Crystal & Symmetry & System & Functional & Cell volume per atom [Å3/atom] & experimental value \\
\hline
HfO2 & P42/nmc & - & DFT-PBE & 11.1 & HfO2 (P21/c): volume 11.53 Å³/atom (diffraction) \\
Nb₃ReS₄Se₄ & P3m1 & - & rev-vdW-DF2 & 20.6 & - \\
RbLaTiO$_4$ & I4mm & ε$_{biax}$ = -0.8% in the (100) plane & DFT-PBEsol & 16.0 & - \\
ordered AlP$_{0.8}$As$_{0.2}$ & I-4 & ε$_{biax}$ = -3% in the (001) plane & GFN1-xTB (tight binding) & 20.8 & - \\